Calculated properties

1. Sr₂VO₄ [Pna2₁, orthorhombic]: r2SCAN+U pressure derivative of the band gap 0.9 meV/GPa, theoretical bandgap volume deformation potential α_V -0.06 eV, theoretical V(∂E_g^dir/∂V) -0.10 eV, relative change in magnetic moment per unit volumetric strain, (dM/M)/(dV/V) 0.04, bulk modulus (K) 75.0 GPa; vs experiment: Sr2VO4 (I4/mmm): bulk modulus = 135 GPa (powder, Vinet fit)
2. Ba₃In₂WO₉ [P3̄m1, trigonal]: r2SCAN pressure derivative of the band gap -13.6 meV/GPa, theoretical bandgap volume deformation potential α_V 1.93 eV, theoretical V(∂E_g^dir/∂V) 1.91 eV, bulk modulus (K) 142 GPa
3. Cs₂MoO₂S₂ [P2₁/c, monoclinic]: r2SCAN+rVV10 pressure derivative of the band gap -37.5 meV/GPa, theoretical bandgap volume deformation potential α_V 0.66 eV, theoretical V(∂E_g^dir/∂V) 1.08 eV, bulk modulus (K) 17.6 GPa
4. Sn₂(SO₄)F₂·H₂O [P2₁/c, monoclinic]: r2SCAN+rVV10 pressure derivative of the band gap -25.2 meV/GPa, theoretical bandgap volume deformation potential α_V 0.63 eV, theoretical V(∂E_g^dir/∂V) 0.60 eV, bulk modulus (K) 24.8 GPa
5. Ba₄O₃ [P4̄3m, cubic]: r2SCAN+rVV10 pressure derivative of the band gap 21.9 meV/GPa, theoretical bandgap volume deformation potential α_V -0.78 eV, theoretical V(∂E_g^dir/∂V) -0.47 eV, bulk modulus (K) 35.5 GPa
6. α-Ni2P2O7 [P21/c]: r2SCAN+U pressure derivative of the band gap -1.6 meV/GPa, theoretical bandgap volume deformation potential α_V 0.22 eV, theoretical V(∂E_g^dir/∂V) 0.05 eV, relative change in magnetic moment per unit volumetric strain, (dM/M)/(dV/V) 0.01, bulk modulus (K) 135 GPa
7. BaBeSiO₄ [Cm, monoclinic]: r2SCAN pressure derivative of the band gap 59.2 meV/GPa, theoretical bandgap volume deformation potential α_V -5.47 eV, theoretical V(∂E_g^dir/∂V) -5.29 eV, bulk modulus (K) 92.4 GPa
8. SrNbVO₆ [P3, trigonal]: r2SCAN pressure derivative of the band gap 4.2 meV/GPa, theoretical bandgap volume deformation potential α_V -0.36 eV, theoretical V(∂E_g^dir/∂V) -0.31 eV, bulk modulus (K) 86.9 GPa
9. MgZn₂S₃ [Cmc2₁, orthorhombic]: r2SCAN pressure derivative of the band gap 69.0 meV/GPa, theoretical bandgap volume deformation potential α_V -4.93 eV, theoretical V(∂E_g^dir/∂V) -4.93 eV, bulk modulus (K) 71.4 GPa
10. CsNiI₃ [P6₃/mmc, hexagonal]: r2SCAN+U+rVV10 pressure derivative of the band gap -71.8 meV/GPa, theoretical bandgap volume deformation potential α_V 1.22 eV, theoretical V(∂E_g^dir/∂V) 1.22 eV, relative change in magnetic moment per unit volumetric strain, (dM/M)/(dV/V) 0.08, bulk modulus (K) 16.9 GPa
11. Fe2ScTiO6 [R3]: r2SCAN+U pressure derivative of the band gap -9.7 meV/GPa, theoretical bandgap volume deformation potential α_V 1.92 eV, theoretical V(∂E_g^dir/∂V) 1.11 eV, relative change in magnetic moment per unit volumetric strain, (dM/M)/(dV/V) 0.13, bulk modulus (K) 197 GPa
12. Ta₂O₅ [Cm, monoclinic]: r2SCAN pressure derivative of the band gap 22.6 meV/GPa, theoretical bandgap volume deformation potential α_V -3.31 eV, theoretical V(∂E_g^dir/∂V) -3.43 eV, bulk modulus (K) 147 GPa
13. Y₂MgS₄ [Cmc2₁, orthorhombic]: r2SCAN pressure derivative of the band gap -41.7 meV/GPa, theoretical bandgap volume deformation potential α_V 3.13 eV, theoretical V(∂E_g^dir/∂V) 2.55 eV, bulk modulus (K) 75.0 GPa
14. AgCuIn2S4 [I-42m]: r2SCAN pressure derivative of the band gap 37.8 meV/GPa, theoretical bandgap volume deformation potential α_V -2.53 eV, theoretical V(∂E_g^dir/∂V) -2.53 eV, bulk modulus (K) 67.0 GPa
15. spinel Yb₂MgS₄: r2SCAN pressure derivative of the band gap 3.6 meV/GPa, theoretical bandgap volume deformation potential α_V -0.23 eV, theoretical V(∂E_g^dir/∂V) -0.27 eV, relative change in magnetic moment per unit volumetric strain, (dM/M)/(dV/V) -0.21, bulk modulus (K) 65.4 GPa
16. defect chalcopyrite CdAl₂Se₄: r2SCAN+rVV10 pressure derivative of the band gap 68.5 meV/GPa, theoretical bandgap volume deformation potential α_V -2.81 eV, theoretical V(∂E_g^dir/∂V) -2.81 eV, bulk modulus (K) 41.0 GPa; vs experiment: bulk modulus = 52.1 GPa (defect chalcopyrite, second-order Birch-Murnaghan fit, high-pressure X-ray diffraction)
17. HfTiPd₂Sn₂ [Pm, monoclinic]: r2SCAN pressure derivative of the band gap 5.7 meV/GPa, theoretical bandgap volume deformation potential α_V -0.75 eV, theoretical V(∂E_g^dir/∂V) -0.70 eV, bulk modulus (K) 133 GPa
18. LiTiO(AsO₄) [Pnma, orthorhombic]: r2SCAN pressure derivative of the band gap 6.0 meV/GPa, theoretical bandgap volume deformation potential α_V -0.59 eV, theoretical V(∂E_g^dir/∂V) -1.18 eV, bulk modulus (K) 97.3 GPa
19. C₆H₅O₃PSn [Cc, monoclinic]: r2SCAN+rVV10 pressure derivative of the band gap -118 meV/GPa, theoretical bandgap volume deformation potential α_V 1.21 eV, theoretical V(∂E_g^dir/∂V) 1.04 eV, bulk modulus (K) 10.3 GPa
20. BaAg6O4 [Pnna]: r2SCAN pressure derivative of the band gap 11.4 meV/GPa, theoretical bandgap volume deformation potential α_V -0.67 eV, theoretical V(∂E_g^dir/∂V) -0.50 eV, bulk modulus (K) 58.7 GPa
21. Sr₂AlSbTe₅ [Cmc2₁, orthorhombic]: r2SCAN+rVV10 pressure derivative of the band gap -8.9 meV/GPa, theoretical bandgap volume deformation potential α_V 0.32 eV, theoretical V(∂E_g^dir/∂V) 0.19 eV, bulk modulus (K) 35.9 GPa
22. CoGa2GeO6 [C2/c]: r2SCAN+U pressure derivative of the band gap 16.5 meV/GPa, theoretical bandgap volume deformation potential α_V -3.05 eV, theoretical V(∂E_g^dir/∂V) -3.08 eV, relative change in magnetic moment per unit volumetric strain, (dM/M)/(dV/V) 0.01, bulk modulus (K) 185 GPa
23. NiIrO₄ [P2/c, monoclinic]: r2SCAN+U pressure derivative of the band gap -8.4 meV/GPa, theoretical bandgap volume deformation potential α_V 1.40 eV, theoretical V(∂E_g^dir/∂V) 0.96 eV, relative change in magnetic moment per unit volumetric strain, (dM/M)/(dV/V) 0.79, bulk modulus (K) 167 GPa
24. Ba₅Zn₂(BO₃)₄F₂ [C2/c, monoclinic]: r2SCAN pressure derivative of the band gap 83.6 meV/GPa, theoretical bandgap volume deformation potential α_V -5.66 eV, theoretical V(∂E_g^dir/∂V) -5.74 eV, bulk modulus (K) 67.6 GPa